Simulation summary

Hf3Nb3CN5 [P4mm]
functional: r²SCAN
atomic volume: 11.4 Å^3/atom

δ3-MoN, +2% biaxial strain in the (0001) plane
functional: PBE
lattice strain Δd/d<sub>0</sub> of the (0001) planes: -1.167 %

TiPdGe [P-62m, no. 189]
functional: MACE-MPA-0 (machine-learned potential)
atomic volume: 15.8 Å^3/atom
experimental value: volume 15.52 Å³/atom (293 K, diffraction)

NbW<sub>3</sub>S<sub>5</sub>Se<sub>3</sub> [Pm, no. 6], +2.25% biaxial strain in the (001) plane
functional: PBE+D3(BJ)
longest Nb–X distance (X = first-shell neighbor): 2.573 Å
lattice strain Δd/d<sub>0</sub> of the (001) planes: -0.725 %

Y<sub>2</sub>OSe<sub>2</sub> [Pnma, no. 62]
functional: LDA
CBM effective mass: 0.42 m0

GdYAs2 [R-3m]
functional: PBE
formation energy from the elements: -1.55 eV/atom

Cr<sub>2</sub>ZrTiN<sub>4</sub> [Pmm2, no. 25]
functional: PET-OMat-S (machine-learned potential)
formation energy from the elements: -1.09 eV/atom

antifluorite K<sub>2</sub>O [Fm-3m, no. 225]
functional: LDA
K<sub>0</sub>: 39 GPa

Cs2AuAsI6 [P4/mmm], P4/mmm order with 33% unlike pairs
functional: PBEsol
mass per unit volume: 5.699 g/cm^3
⟨d<sub>NN</sub>⟩: 3.081 Å

CsBiF6 [R-3], +5.4% shear strain between [1-100] and [0001]
functional: PBEsol+D3
total energy per atom referenced to zero strain: 0.620 meV atom⁻¹
shearing stress: 0.223 GPa

fluorite-type CoSi<sub>2</sub>, -3% uniaxial strain along [111]
functional: GFN1-xTB (tight binding)
min. optical phonon freq. at Γ (imag. as negative): 315.9 cm⁻¹

ordered GaP<sub>0.5</sub>Sb<sub>0.5</sub> [R3m, no. 160], at 8 GPa
functional: r²SCAN
remark: without LO-TO splitting
highest-frequency Γ mode without LO–TO splitting: 390 cm⁻¹

NbTi<sub>3</sub>Si<sub>2</sub>Ge<sub>2</sub> [Pmmm, no. 47]
functional: PBE
K<sub>0</sub>: 129 GPa

Pb<sub>2</sub>SnZrO<sub>6</sub> [Fm-3m, no. 225]
functional: PBE
CBM effective mass: 0.29 m0

TlSe-type In<sub>0.5</sub>Ga<sub>0.5</sub>Se
functional: LDA
formation energy from the elements: -0.47 eV/atom

TaNbC2 [P-6m2], P-6m2 order with 62% unlike pairs
functional: PBE
mass per unit volume: 10.67 g/cm^3
⟨d<sub>NN</sub>⟩: 2.272 Å
lattice constant a: 6.106 Å
lattice parameter c: 5.746 Å

MoReSe<sub>4</sub> [P-6m2, no. 187]
functional: LDA
average DOS within approximately ±0.2 eV of the Fermi level: 0.550 states/eV per atom

Rb<sub>3</sub>GaO<sub>3</sub> [C2/m, no. 12]
functional: PBEsol
mass per unit volume: 4.489 g/cm^3
⟨d<sub>NN</sub>⟩: 2.252 Å
lattice constant a: 7.365 Å
b-axis lattice constant: 11.43 Å
lattice parameter c: 6.763 Å
conventional unit cell angle β: 103.5 °

Nb4C3 [R-3m], -1.5% uniaxial strain along [11-20], other dimensions held
functional: PBEsol
⟨d<sub>NN</sub>⟩: 2.168 Å
smallest first-neighbour distance of niobium: 2.137 Å
longest Nb–X distance (X = first-shell neighbor): 2.229 Å

Al<sub>2</sub>B<sub>3</sub>N<sub>5</sub> [C2, no. 5], +1.5% biaxial strain in the (001) plane
functional: PBEsol
atomic volume: 7.7 Å^3/atom

CoCu2Al3 [Fmm2]
functional: PBE
average DOS within approximately ±0.2 eV of the Fermi level: 0.488 states/eV per atom

CuF2, sheet, on the lattice of AgF2
functional: r²SCAN
valence band maximum below the vacuum level: 7.88 eV

Bi-2212 (Bi<sub>2</sub>Sr<sub>2</sub>CaCu<sub>2</sub>O<sub>8</sub>) [I4/mmm, no. 139]
functional: PBE+D3(BJ)
remark: doubtful
average DOS within approximately ±0.4 eV of the Fermi level: 0.163 states/eV per atom

B<sub>4</sub>PN<sub>3</sub> [P-43m, no. 215]
functional: GFN1-xTB (tight binding)
remark: without LO-TO splitting
highest-frequency Γ mode without LO–TO splitting: 1081 cm⁻¹